First-principles data

Ti3GeN (#63) by r2SCAN => formation energy from the elements -1.3 eV per atom
Ga6Fe6Hf (#71) by r2SCAN => formation energy from the elements -0.2 eV per atom
LiGdCu4 (F-43m) by r2SCAN => formation energy from the elements -0.2 eV per atom
Zr3S4 (#12) by r2SCAN => formation energy from the elements -1.8 eV per atom
GeAs2Se4 (#8) by rev-vdW-DF2 => formation energy from the elements -0.2 eV per atom
Cu4TeS3 (Pmn21) by r2SCAN => formation energy from the elements -0.2 eV per atom
cubic perovskite strontium metasilicate by r2SCAN+rVV10 => formation energy from the elements -3.1 eV per atom; vs lab value: SrSiO3 (C2/c): formation enthalpy = -1601 kJ/mol (298 K)
ilmenite-type magnesium metatitanate by optB86b-vdW => formation energy from the elements -3.2 eV per atom; vs lab value: formation enthalpy = -1570 kJ/mol (298 K, Kubaschewski's thermochemical tables)
RbPbI3 (Pnma) by r2SCAN+rVV10 => formation energy from the elements -1.2 eV per atom
Cu2Mg2Ca3P4 (#164) by r2SCAN => formation energy from the elements -1.0 eV per atom
Rh4KGe6 (#121) by r2SCAN => formation energy from the elements -0.4 eV per atom
HfGe7Si16S48 (#5) by r2SCANh => formation energy from the elements -0.6 eV per atom
Sc2GeTe4 (C2/m) by vdW-DF-cx => formation energy from the elements -0.9 eV per atom
Al31BSb16P16 (#5) by HSEsol => formation energy from the elements -0.4 eV per atom
Sn2AgSb3 (#9) by r2SCAN+rVV10 => formation energy from the elements 0.1 eV per atom
Zr3AsTe3 (#176) by PBEsol => formation energy from the elements -1.0 eV per atom